- MgZnO2 (R3m): GGA-PBEsol static dielectric constant 8
- Na2HCl (R-3m): PBEsol+D3(BJ) hole mass (harmonic mean over directions) 1.924 m_e, shear modulus (Hill average) 16.63 GPa, Young's modulus (Hill average) 41.26 GPa, elastic constant C11 44.82 GPa, elastic constant C12 17.43 GPa
- CoZnO₂ (P3m1, #156), (0001)-plane biaxial strain: -1%: PET-OMat-S (machine-learned potential) (remark: not the ground state) energy relative to the unstrained cell 1.686 meV/atom, mean in-plane stress, positive in tension -2.094 GPa
- Mo₅Ni (Cmmm, #65), at p = 7.5 GPa: GGA-PBEsol density of states within about 0.2 eV of the Fermi level 0.987 states/eV per atom
- TiW (Cmmm, #65): r²SCAN (remark: without LO-TO splitting) highest zone-center phonon frequency 238 cm⁻¹
- AlGaO3 (R3c): GGA-PBEsol mean electron effective mass 0.33 electron masses
- PbTe (lead(II) telluride) (Fm3̄m, #225): r2SCAN+rVV10 theoretical smallest direct gap 1.015 eV [experiment: smallest direct gap 0.32 eV (rocksalt, 300 K)]
- LiIn (Pm3̄m, #221): DFT-LDA bulk modulus 41 GPa [experiment: bulk modulus 46 GPa (β-brass type, high-pressure phase, zero-pressure value from fit)]
- Sr₂TiFeO₆ (Fm3̄m, #225), uniaxial [110] strain of +1.5%: GGA-PBEsol (remark: doubtful) net magnetic moment 0.2 μB per atom
- GaSb (gallium antimonide) (P6₃/mmc, #194): HSE theoretical band gap 0.0 eV [experiment: GaSb (F-43m): band gap 0.67 eV]
- Ga₂AlSb₃ (P3m1, #156): RPBE bulk modulus 41 GPa
- Si₃GeSn₂ (F222, #22): GGA-PBE volume 20 Å³ per atom
- SnSSe (P3m1, #156), P3m1 atomic arrangement with 10% mixed pairs: HSEsol (remark: doubtful: it includes the strain energy of another functional's geometry) energy relative to the P3m1 order with 20% unlike pairs 0.004 meV/atom
- Ta₂V₃CN₄ (P3m1, #156): GGA-PBE density 9.938 g/cm³, mean distance to the nearest neighbour 2.118 Å, lattice constant a 2.862 Å, lattice constant c 13.73 Å, mean distance from the V site to its 6 nearest neighbours 2.106 Å
- Hf₂IrNi (P4/mmm, #123): rSCAN density of states within about 0.2 eV of the Fermi level 0.754 states/eV per atom, mean Fermi velocity 3.829 10⁵ m/s
- γ-HMnO₂, applied [100]–[010] shear of +2.25%: GGA-PBE net magnetic moment 0.0 μB per atom
- NaInClBr (Amm2, #38): rev-vdW-DF2 theoretical band gap 1.9 eV
- NbAs (niobium arsenide) (I4₁md, #109), (001)-plane biaxial strain: +1%: GGA-PBEsol (remark: without LO-TO splitting) highest zone-center phonon frequency 262 cm⁻¹ [experiment: unstrained NbAs (non-centrosymmetric body-centred tetragonal (NbAs type), I41md): highest zone-centre phonon 268.2 cm⁻¹ (single crystal, 300 K, polarized micro-Raman)]
- Li2SbNbO6 (P4/m): SevenNet-l3i5 (machine-learned potential) bulk modulus 139 GPa
- Al₄SnO₈ (C2/m, #12), (001)-plane biaxial strain: +1.5%: GGA-PBEsol volume 11 Å³ per atom
- LiOsPb₂O₆ (Fm3̄m, #225): r²SCAN density of states within about 0.2 eV of the Fermi level 0.313 states/eV per atom
- In₂GaPSb₂ (P3m1, #156): DFT-LDA (remark: without LO-TO splitting) highest zone-center phonon frequency 309 cm⁻¹
- ordered W₀.₅Mo₀.₅O₃ (Cmm2, #35), uniaxial [100] strain of -1%: GGA-PBE longest distance from O to its first shell of neighbours 1.815 Å, mean transverse strain 0.365 %
- Fe₃Co₂Ni (P4/mmm, #123), uniaxial [001] strain of +3%: GGA-PBE largest spin moment on one atom 2.707 μB
- MoO3, sheet, +1.6% biaxial strain in its plane: HSE electron affinity 6.3 eV
- ZrSn₄S₈Se₂ (P3m1, #156): PET-MAD-S 1.6 (machine-learned potential) (remark: doubtful: it includes the strain energy of another functional's geometry) formation energy -0.7 eV per atom
- ordered InP₀.₅As₀.₅ (P4̄m2, #115): r²SCAN elastic constant C33 89.95 GPa, elastic constant C44 41.75 GPa, Poisson's ratio (Hill average) 0.286, Vickers hardness (empirical estimate) 4.757 GPa, longitudinal speed of sound in a polycrystal 4.518 km/s, transverse speed of sound in a polycrystal 2.475 km/s
- TaMoTe₄, isolated sheet: GGA-PBE work function 5.0 eV
- ordered Sc₀.₇₅Ga₀.₂₅N (C2/m, #12): GGA-PBEsol volume 11 Å³ per atom
- ordered In₀.₂Ga₀.₄Al₀.₄As (I4̄m2, #119), (001)-plane biaxial strain: +1%: GGA-PBEsol strain normal to the (001) plane -1.002 %
- P₃Sb (Pm, #6): GGA-PBEsol mean distance from the P site to its 6 nearest neighbours 2.755 Å
- Al8As7Bi (Pmm2): GGA-PBEsol volume 24 Å³ per atom